DFT results

formula & symmetry & system & functional & remark & result & experimental value \\
\hline
Cs3SbO4 & Imm2, orthorhombic & - & r²SCAN & doubtful: two programs disagree under PBEsol & volume per atom 26.5 Å³/atom & - \\
Cd4HgZnSe6 & P3m1 & - & HSE06 & - & calculated direct gap Eg,dir 1.137 eV & - \\
C12H11Cl3CoN6 & P-1, triclinic & at a pressure of 1 GPa & r²SCAN+D3(BJ) & - & unit cell dimension a 6.449 Å; cell parameter along the b axis 9.616 Å; unit cell dimension c 12.12 Å; mass per unit volume 1.858 g/cm³; avg. NN distance rNN 1.247 Å; shortest Cl nearest-neighbour distance 1.999 Å & C12H11Cl3CoN6 (P-1): a = 6.717, b = 9.674, c = 12.513 Å (single crystal, 100 K, single-crystal X-ray diffraction, on the paper's own axes) \\
Al2SnO5 & Pnnm, orthorhombic & - & GGA-PBEsol & - & calculated direct gap Eg,dir 2.527 eV & - \\
Cr4Al11 & P-1, triclinic & at a pressure of 8 GPa & GGA-PBEsol & doubtful: the cells may differ in a second way, such as a distortion that only some of them made, so their differences needn't come from the stated change & electronic density of states near the Fermi level (within about 0.4 eV) 0.520 states/eV per atom; maximum spin magnetic moment on a single atom 0.000 μ_B & - \\
inverse spinel magnesium orthotitanate & Imma, orthorhombic & - & rigid-ion Morse (force field) & - & volume per atom 11.0 Å³/atom & - \\
Cs2RbAsF6 & Fm-3m, cubic & -2.4% equibiaxial strain in (110) & HSE06 & - & mass per unit volume 4.290 g/cm³; avg. NN distance rNN 2.347 Å; shortest Rb nearest-neighbour distance 2.607 Å; maximum first-shell Rb–neighbour separation r_max 2.695 Å; ε⊥ (normal to the (110) plane) 2.432 % & - \\
C4H8I4Sn & P-42_1c, tetragonal & at a pressure of 4.5 GPa & HSE06+D3(BJ) & - & calculated band gap Eg 3.90 eV & - \\
Si5C & Fmmm, orthorhombic & - & GGA-PBEsol & - & calculated band gap Eg 0.00 eV & - \\
HgS (mercury sulfide) & R3m, rhombohedral & - & HSE06 & - & CBM effective mass 0.04 mₑ & HgS (β, F-43m): electron mass = 0.028 m_e \\
Y4CoNi3Sn2 & Cm, monoclinic & -1.5% equibiaxial strain in (010) & r²SCAN & - & maximum first-shell Sn–neighbour separation r_max 2.727 Å; ε⊥ (normal to the (010) plane) 1.728 % & - \\
CoFe8Pt3 & P2/m, monoclinic & - & GGA-PBEsol & - & unit cell dimension a 5.156 Å; cell parameter along the b axis 3.683 Å; unit cell dimension c 8.163 Å; mass per unit volume 12.27 g/cm³; avg. NN distance rNN 2.548 Å; interaxial angle β in the conventional cell 107.7 degrees & - \\